{"formula": "monoclinic TiGeSiO₆", "sg": "P2", "case": "-3% uniaxial deformation along [010]", "xc": "DFT-r2SCAN", "lattice constant a [Å]": 5.340, "lattice constant b [Å]": 5.753, "lattice constant c [Å]": 5.489, "density [g/cm³]": 2.726, "mean distance to the nearest neighbour [Å]": 1.674, "shortest distance from Si to its first shell of neighbours [Å]": 1.612}
{"formula": "orthorhombic Nb₂O₅", "sg": "Cmmm", "case": "+2.4% uniaxial deformation along [100]", "xc": "DFT-PBE", "lattice constant a [Å]": 3.943, "lattice constant b [Å]": 13.01, "lattice constant c [Å]": 3.877, "density [g/cm³]": 4.439, "mean distance to the nearest neighbour [Å]": 1.952, "shortest distance from Nb to its first shell of neighbours [Å]": 1.911, "lab value": "unstrained Nb2O5 (phase not stated): density = 4.47 g/cm³ (theoretical (fully dense))"}
{"formula": "orthorhombic VFeCuO₄", "sg": "C222₁", "xc": "PBE+U", "lattice constant a [Å]": 8.108, "lattice constant b [Å]": 8.906, "lattice constant c [Å]": 8.819}
{"formula": "Mn₂Ti Laves phase", "case": "(0001) biaxial strain, ε = -2%", "xc": "DFT-PBEsol", "lattice constant a [Å]": 4.579, "lattice constant c [Å]": 7.877, "density [g/cm³]": 7.325, "mean distance to the nearest neighbour [Å]": 2.407, "shortest distance from Ti to its first shell of neighbours [Å]": 2.691, "longest distance from Ti to its first shell of neighbours [Å]": 2.937, "lab value": "unstrained Mn2Ti (MgZn2 type (C14), P63/mmc): a = 4.81, c = 7.88 Å"}
{"formula": "AuCuIn8", "sg": "C222", "xc": "DFT-PBEsol", "lattice constant a [Å]": 6.192, "lattice constant b [Å]": 11.93, "lattice constant c [Å]": 6.295, "density [g/cm³]": 8.420, "mean distance to the nearest neighbour [Å]": 2.733, "shortest distance from Cu to its first shell of neighbours [Å]": 2.714}
{"formula": "monoclinic Fe₇Mn", "sg": "P2/m", "case": "(001) biaxial strain, ε = +1%", "xc": "DFT-PBE", "lattice constant a [Å]": 2.476, "lattice constant b [Å]": 4.059, "lattice constant c [Å]": 9.254, "density [g/cm³]": 7.997, "mean distance to the nearest neighbour [Å]": 2.441, "shortest distance from Fe to its first shell of neighbours [Å]": 2.425}
{"formula": "YScAlN3", "sg": "P3m1", "case": "-2.4% uniaxial strain along [1-100]", "xc": "DFT (LDA)", "lattice constant a [Å]": 3.107, "lattice constant c [Å]": 7.683, "density [g/cm³]": 5.162, "mean distance to the nearest neighbour [Å]": 2.145, "shortest distance from Y to its first shell of neighbours [Å]": 2.305, "longest distance from Y to its first shell of neighbours [Å]": 2.329}
{"formula": "monoclinic Al₈Mn₂Mo", "sg": "C2/m", "xc": "DFT-PBE", "lattice constant a [Å]": 8.994, "lattice constant b [Å]": 3.622, "lattice constant c [Å]": 9.927, "β of the conventional cell [°]": 102.8}
{"formula": "anti-CdCl2-type Cs2O", "sg": "R-3m", "xc": "DFT-PBEsol", "lattice constant a [Å]": 4.125, "lattice constant c [Å]": 20.65, "density [g/cm³]": 4.613, "mean distance to the nearest neighbour [Å]": 2.821, "shortest distance from Cs to its first shell of neighbours [Å]": 2.821, "longest distance from Cs to its first shell of neighbours [Å]": 2.821, "lab value": "a = 4.256, c = 18.99 Å (anti-CdCl2 type, single crystal, single-crystal X-ray diffraction), density = 4.65 g/cm³"}
{"formula": "hexagonal AgSrAs", "sg": "P6₃/mmc", "xc": "DFT-r2SCAN", "lattice constant a [Å]": 4.537, "lattice constant c [Å]": 8.383, "density [g/cm³]": 6.009, "mean distance to the nearest neighbour [Å]": 2.865, "lab value": "a = 4.528, c = 8.294 Å (powder XRD)"}
{"formula": "HgZn5Se6", "sg": "Pm", "case": "+2% biaxial strain in the (001) plane", "xc": "DFT-r2SCAN", "lattice constant a [Å]": 7.188, "lattice constant b [Å]": 4.140, "lattice constant c [Å]": 9.843, "density [g/cm³]": 5.677, "mean distance to the nearest neighbour [Å]": 2.476, "shortest distance from Hg to its first shell of neighbours [Å]": 2.647}
{"formula": "monoclinic ordered Sn₀.₁₂₅Si₀.₈₇₅", "sg": "Pm", "xc": "DFT-PBEsol", "lattice constant a [Å]": 6.482, "lattice constant b [Å]": 3.916, "lattice constant c [Å]": 6.805, "density [g/cm³]": 3.031, "mean distance to the nearest neighbour [Å]": 2.376, "β of the conventional cell [°]": 90.02}